| Crystal | Space group | Case | Method | Remark | Result | experiment |
|---|---|---|---|---|---|---|
| orthorhombic AlBN2 | Pmc2_1 | -1% (001) biaxial strain | PBEsol on HSE06 bands + spin-orbit coupling | - | electron mobility at 300 K (mean over directions) 99.69 cm²/(V s); electron mobility at 300 K (in the strained plane, on average) 134.0 cm²/(V s); electron mobility at 300 K (normal to the strained plane) 30.98 cm²/(V s); hole mobility at 300 K (mean over directions) 66.05 cm²/(V s); hole mobility at 300 K (in the strained plane, on average) 86.42 cm²/(V s); hole mobility at 300 K (normal to the strained plane) 25.31 cm²/(V s) | - |
| zinc-blende BAs | - | [110] axis strained uniaxially by +0.8% | PBEsol on HSE06 bands + spin-orbit coupling | - | electron mobility at 300 K (mean over directions) 1811 cm²/(V s); electron mobility at 300 K (along the stress) 2669 cm²/(V s); electron mobility at 300 K (across the stress, on average) 1382 cm²/(V s); hole mobility at 300 K (mean over directions) 3084 cm²/(V s); hole mobility at 300 K (along the stress) 2347 cm²/(V s); hole mobility at 300 K (across the stress, on average) 3452 cm²/(V s) | - |
| Ga2BP3 | P3m1 | - | PBEsol on HSE06 bands + spin-orbit coupling | - | electron mobility at 300 K (mean over directions) 168.6 cm²/(V s); electron mobility at 300 K (in the basal plane) 181.2 cm²/(V s); electron mobility at 300 K (along c) 143.5 cm²/(V s); electron mobility at 300 K (along the stress) 143.5 cm²/(V s); electron mobility at 300 K (across the stress, on average) 181.2 cm²/(V s); hole mobility at 300 K (mean over directions) 474.4 cm²/(V s) | - |
| tetragonal NaMgP | P4/nmm | - | PBEsol on HSE06 bands + spin-orbit coupling | - | electron mobility at 300 K (mean over directions) 147.9 cm²/(V s); electron mobility at 300 K (in the basal plane) 171.9 cm²/(V s); electron mobility at 300 K (along c) 99.99 cm²/(V s); hole mobility at 300 K (mean over directions) 13.01 cm²/(V s); hole mobility at 300 K (in the basal plane) 16.59 cm²/(V s); hole mobility at 300 K (along c) 5.862 cm²/(V s) | - |
| trigonal Ga2AlP2As | P3m1 | +1.2% (0001) biaxial strain | PBEsol on HSE06 bands + spin-orbit coupling | - | electron mobility at 300 K (mean over directions) 432.8 cm²/(V s); electron mobility at 300 K (in the strained plane, on average) 617.3 cm²/(V s); electron mobility at 300 K (normal to the strained plane) 63.59 cm²/(V s); hole mobility at 300 K (mean over directions) 276.4 cm²/(V s); hole mobility at 300 K (in the strained plane, on average) 158.1 cm²/(V s); hole mobility at 300 K (normal to the strained plane) 513.0 cm²/(V s) | - |
| GeS2 | P42/nmc | +1.2% shear strain between [100] and [001] | PBEsol on HSE06 bands + spin-orbit coupling | - | electron mobility at 300 K (mean over directions) 293.2 cm²/(V s); hole mobility at 300 K (mean over directions) 10.03 cm²/(V s) | - |
| ZrS2 | R-3m | - | PBEsol on HSE06 bands + spin-orbit coupling | - | electron mobility at 300 K (mean over directions) 38.81 cm²/(V s); electron mobility at 300 K (in the basal plane) 47.30 cm²/(V s); electron mobility at 300 K (along c) 21.83 cm²/(V s); electron mobility at 300 K (in the strained plane, on average) 47.30 cm²/(V s); electron mobility at 300 K (normal to the strained plane) 21.83 cm²/(V s); hole mobility at 300 K (mean over directions) 23.22 cm²/(V s) | ZrS2 (C6 (CdI2 type), P-3m1): electron mobility = 4.3 cm²/(V s) (single crystal, 1.1e+18 carriers per cm³, in the basal plane, 298 K, Hall mobility, n-type) |
| orthorhombic InGaAl2P4 | Amm2 | +0.5% (001) biaxial strain | PBEsol on HSE06 bands + spin-orbit coupling | - | electron mobility at 300 K (mean over directions) 305.3 cm²/(V s); electron mobility at 300 K (in the strained plane, on average) 368.6 cm²/(V s); electron mobility at 300 K (normal to the strained plane) 178.6 cm²/(V s); hole mobility at 300 K (mean over directions) 197.6 cm²/(V s); hole mobility at 300 K (in the strained plane, on average) 219.7 cm²/(V s); hole mobility at 300 K (normal to the strained plane) 153.5 cm²/(V s) | - |
| tetragonal InGa2AlAs4 | I-42m | - | PBEsol on HSE06 bands + spin-orbit coupling | - | electron mobility at 300 K (mean over directions) 6071 cm²/(V s); electron mobility at 300 K (in the basal plane) 6048 cm²/(V s); electron mobility at 300 K (along c) 6118 cm²/(V s); hole mobility at 300 K (mean over directions) 270.7 cm²/(V s); hole mobility at 300 K (in the basal plane) 270.0 cm²/(V s); hole mobility at 300 K (along c) 272.0 cm²/(V s) | - |
| cubic antiperovskite Mg3NSb | - | +0.8% (001) biaxial strain | PBEsol on HSE06 bands + spin-orbit coupling | - | electron mobility at 300 K (mean over directions) 415.5 cm²/(V s); electron mobility at 300 K (in the strained plane, on average) 400.6 cm²/(V s); electron mobility at 300 K (normal to the strained plane) 445.4 cm²/(V s); hole mobility at 300 K (mean over directions) 228.2 cm²/(V s); hole mobility at 300 K (in the strained plane, on average) 178.4 cm²/(V s); hole mobility at 300 K (normal to the strained plane) 327.8 cm²/(V s) | - |
| tetragonal B2NP | P-4m2 | - | PBEsol on HSE06 bands + spin-orbit coupling | doubtful | electron mobility at 300 K (mean over directions) 684.4 cm²/(V s); electron mobility at 300 K (in the basal plane) 843.2 cm²/(V s); electron mobility at 300 K (along c) 366.6 cm²/(V s); electron mobility at 300 K (along the stress) 366.6 cm²/(V s); electron mobility at 300 K (across the stress, on average) 843.2 cm²/(V s); hole mobility at 300 K (mean over directions) 479.5 cm²/(V s) | - |
| tetragonal InGaN2 | I-42d | +0.5% (001) biaxial strain | PBEsol on HSE06 bands + spin-orbit coupling | - | electron mobility at 300 K (mean over directions) 2272 cm²/(V s); electron mobility at 300 K (in the strained plane, on average) 2314 cm²/(V s); electron mobility at 300 K (normal to the strained plane) 2189 cm²/(V s); hole mobility at 300 K (mean over directions) 88.50 cm²/(V s); hole mobility at 300 K (in the strained plane, on average) 77.66 cm²/(V s); hole mobility at 300 K (normal to the strained plane) 110.2 cm²/(V s) | - |
| tetragonal BeHgS2 | P-4m2 | - | PBEsol on HSE06 bands + spin-orbit coupling | doubtful | electron mobility at 300 K (mean over directions) 200.1 cm²/(V s); electron mobility at 300 K (in the basal plane) 189.6 cm²/(V s); electron mobility at 300 K (along c) 221.1 cm²/(V s); hole mobility at 300 K (mean over directions) 30.03 cm²/(V s); hole mobility at 300 K (in the basal plane) 26.20 cm²/(V s); hole mobility at 300 K (along c) 37.69 cm²/(V s) | - |
| trigonal WSTe | P-3m1 | +0.8% (0001) biaxial strain | PBEsol on HSE06 bands + spin-orbit coupling | - | electron mobility at 300 K (mean over directions) 91.61 cm²/(V s); electron mobility at 300 K (in the strained plane, on average) 100.8 cm²/(V s); electron mobility at 300 K (normal to the strained plane) 73.14 cm²/(V s); hole mobility at 300 K (mean over directions) 151.5 cm²/(V s); hole mobility at 300 K (in the strained plane, on average) 224.8 cm²/(V s); hole mobility at 300 K (normal to the strained plane) 4.842 cm²/(V s) | - |
| trigonal Sc2InGaN4 | P3m1 | [0001] axis strained uniaxially by +0.8% | PBEsol on HSE06 bands + spin-orbit coupling | - | electron mobility at 300 K (mean over directions) 478.3 cm²/(V s); electron mobility at 300 K (along the stress) 265.3 cm²/(V s); electron mobility at 300 K (across the stress, on average) 584.7 cm²/(V s); hole mobility at 300 K (mean over directions) 21.72 cm²/(V s); hole mobility at 300 K (along the stress) 0.045 cm²/(V s); hole mobility at 300 K (across the stress, on average) 32.55 cm²/(V s) | - |
| MgAl2GeN4 | I-42m | +1.5% biaxial strain in the (100) plane | PBEsol on HSE06 bands + spin-orbit coupling | - | electron mobility at 300 K (mean over directions) 764.0 cm²/(V s); electron mobility at 300 K (in the strained plane, on average) 734.8 cm²/(V s); electron mobility at 300 K (normal to the strained plane) 822.3 cm²/(V s) | - |
| cubic LiTiRuP | F-43m | - | PBEsol on HSE06 bands + spin-orbit coupling | - | electron mobility at 300 K (mean over directions) 74.46 cm²/(V s); hole mobility at 300 K (mean over directions) 82.00 cm²/(V s) | - |
| rhombohedral Zr2Pt2SnSi | R3m | - | PBEsol on HSE06 bands + spin-orbit coupling | - | electron mobility at 300 K (mean over directions) 74.28 cm²/(V s); electron mobility at 300 K (in the basal plane) 75.03 cm²/(V s); electron mobility at 300 K (along c) 72.79 cm²/(V s); hole mobility at 300 K (mean over directions) 125.6 cm²/(V s); hole mobility at 300 K (in the basal plane) 147.7 cm²/(V s); hole mobility at 300 K (along c) 81.44 cm²/(V s) | - |
| orthorhombic InAl2NP2 | Imm2 | -1.5% (001) biaxial strain | PBEsol on HSE06 bands + spin-orbit coupling | - | electron mobility at 300 K (mean over directions) 958.0 cm²/(V s); electron mobility at 300 K (in the strained plane, on average) 852.8 cm²/(V s); electron mobility at 300 K (normal to the strained plane) 1168 cm²/(V s); hole mobility at 300 K (mean over directions) 86.96 cm²/(V s); hole mobility at 300 K (in the strained plane, on average) 103.8 cm²/(V s); hole mobility at 300 K (normal to the strained plane) 53.35 cm²/(V s) | - |
| cubic NaMgAs | F-43m | - | PBEsol on HSE06 bands + spin-orbit coupling | - | electron mobility at 300 K (mean over directions) 758.0 cm²/(V s); hole mobility at 300 K (mean over directions) 24.09 cm²/(V s) | - |
| tetragonal CsRbMg2Sb2 | P4mm | - | PBEsol on HSE06 bands + spin-orbit coupling | - | electron mobility at 300 K (mean over directions) 119.3 cm²/(V s); electron mobility at 300 K (in the basal plane) 160.4 cm²/(V s); electron mobility at 300 K (along c) 37.05 cm²/(V s); hole mobility at 300 K (mean over directions) 53.94 cm²/(V s); hole mobility at 300 K (in the basal plane) 74.01 cm²/(V s); hole mobility at 300 K (along c) 13.80 cm²/(V s) | - |
| rhombohedral RbRhTe2 | R-3m | - | PBEsol on HSE06 bands + spin-orbit coupling | - | electron mobility at 300 K (mean over directions) 569.3 cm²/(V s); electron mobility at 300 K (in the basal plane) 726.5 cm²/(V s); electron mobility at 300 K (along c) 255.0 cm²/(V s); hole mobility at 300 K (mean over directions) 97.08 cm²/(V s); hole mobility at 300 K (in the basal plane) 139.6 cm²/(V s); hole mobility at 300 K (along c) 12.14 cm²/(V s) | - |
| rhombohedral GaAlB2N4 | R3m | 5 GPa | PBEsol on HSE06 bands + spin-orbit coupling | - | electron mobility at 300 K (mean over directions) 242.9 cm²/(V s); electron mobility at 300 K (in the basal plane) 210.4 cm²/(V s); electron mobility at 300 K (along c) 307.9 cm²/(V s); hole mobility at 300 K (mean over directions) 30.78 cm²/(V s); hole mobility at 300 K (in the basal plane) 45.08 cm²/(V s); hole mobility at 300 K (along c) 2.173 cm²/(V s) | - |
| wurtzite GaN | P63mc | +2% biaxial strain in the (10-10) plane | PBEsol on HSE06 bands + spin-orbit coupling | - | electron mobility at 300 K (mean over directions) 1938 cm²/(V s); electron mobility at 300 K (in the strained plane, on average) 1979 cm²/(V s); electron mobility at 300 K (normal to the strained plane) 1856 cm²/(V s); hole mobility at 300 K (mean over directions) 135.2 cm²/(V s); hole mobility at 300 K (in the strained plane, on average) 56.92 cm²/(V s); hole mobility at 300 K (normal to the strained plane) 291.8 cm²/(V s) | GaN (2H, P63mc): electron mobility = 900 cm²/(V s) (300 K, donor density 1e16 cm-3); unstrained GaN (hexagonal, P63mc): hole mobility = 10 cm²/(V s) (300 K) |
| trigonal Al2BPAs2 | P3m1 | +0.5% (0001) biaxial strain | PBEsol on HSE06 bands + spin-orbit coupling | - | electron mobility at 300 K (mean over directions) 693.4 cm²/(V s); electron mobility at 300 K (in the strained plane, on average) 916.9 cm²/(V s); electron mobility at 300 K (normal to the strained plane) 246.3 cm²/(V s); hole mobility at 300 K (mean over directions) 339.8 cm²/(V s); hole mobility at 300 K (in the strained plane, on average) 436.0 cm²/(V s); hole mobility at 300 K (normal to the strained plane) 147.2 cm²/(V s) | - |
| ScIn2AlN4 | R3m | - | PBEsol on HSE06 bands + spin-orbit coupling | - | electron mobility at 300 K (mean over directions) 339.5 cm²/(V s); electron mobility at 300 K (in the basal plane) 336.5 cm²/(V s); electron mobility at 300 K (along c) 345.4 cm²/(V s); hole mobility at 300 K (mean over directions) 49.15 cm²/(V s); hole mobility at 300 K (in the basal plane) 42.82 cm²/(V s); hole mobility at 300 K (along c) 61.80 cm²/(V s) | - |
| tetragonal Si5Ge | I-4m2 | - | PBEsol on HSE06 bands + spin-orbit coupling | doubtful | electron mobility at 300 K (mean over directions) 1397 cm²/(V s); electron mobility at 300 K (in the basal plane) 1446 cm²/(V s); electron mobility at 300 K (along c) 1301 cm²/(V s); hole mobility at 300 K (mean over directions) 962.1 cm²/(V s); hole mobility at 300 K (along c) 946.4 cm²/(V s) | - |
| chalcopyrite-type ZnSiP2 | - | - | PBEsol on HSE06 bands + spin-orbit coupling | - | electron mobility at 300 K (mean over directions) 602.4 cm²/(V s); electron mobility at 300 K (in the basal plane) 767.3 cm²/(V s); electron mobility at 300 K (along c) 272.7 cm²/(V s); hole mobility at 300 K (mean over directions) 369.1 cm²/(V s); hole mobility at 300 K (in the basal plane) 340.7 cm²/(V s); hole mobility at 300 K (along c) 425.9 cm²/(V s) | electron mobility = 100 cm²/(V s) (n-type, 1e17-1e18 cm-3), hole mobility = 25 cm²/(V s) (295 K) |
| rhombohedral BeZnSTe | R3m | [0001] axis strained uniaxially by +1.6% | PBEsol on HSE06 bands + spin-orbit coupling | - | electron mobility at 300 K (mean over directions) 122.1 cm²/(V s); electron mobility at 300 K (along the stress) 163.3 cm²/(V s); electron mobility at 300 K (across the stress, on average) 101.5 cm²/(V s); hole mobility at 300 K (mean over directions) 186.8 cm²/(V s); hole mobility at 300 K (along the stress) 58.11 cm²/(V s); hole mobility at 300 K (across the stress, on average) 251.1 cm²/(V s) | - |
| Ca2SnSe3 | P-3m1 | - | PBEsol on HSE06 bands + spin-orbit coupling | - | electron mobility at 300 K (mean over directions) 93.81 cm²/(V s); electron mobility at 300 K (in the basal plane) 109.8 cm²/(V s); electron mobility at 300 K (along c) 61.75 cm²/(V s); hole mobility at 300 K (mean over directions) 48.65 cm²/(V s); hole mobility at 300 K (in the basal plane) 36.70 cm²/(V s); hole mobility at 300 K (along c) 72.56 cm²/(V s) | - |
| monoclinic Sc2InYN4 | P2/m | - | PBEsol on HSE06 bands + spin-orbit coupling | - | electron mobility at 300 K (mean over directions) 398.8 cm²/(V s); hole mobility at 300 K (mean over directions) 123.0 cm²/(V s) | - |
| trigonal AlB2N3 | P3m1 | 4.5 GPa | PBEsol on HSE06 bands + spin-orbit coupling | - | electron mobility at 300 K (mean over directions) 364.9 cm²/(V s); electron mobility at 300 K (in the basal plane) 306.5 cm²/(V s); electron mobility at 300 K (along c) 481.6 cm²/(V s); hole mobility at 300 K (mean over directions) 40.39 cm²/(V s); hole mobility at 300 K (in the basal plane) 56.23 cm²/(V s); hole mobility at 300 K (along c) 8.720 cm²/(V s) | - |